Simulation summary

* RbLaTi2O6 (Amm2): DFT (r2SCAN) calculated electronic band gap 2.53 eV
* Zr2NiAl4Si2 (I4/mmm): DFT (PBE) calculated electronic band gap 0.00 eV
* RbBiSe2 (R-3m): hybrid DFT (HSE06) calculated electronic band gap 1.67 eV
* Sb2Se2S (Pnma, no. 62): hybrid DFT (HSE06) calculated electronic band gap 1.57 eV; vs observed: Sb2Se2S (alloy, Pnma): band gap 1.25 eV (nanostructure, optical absorption)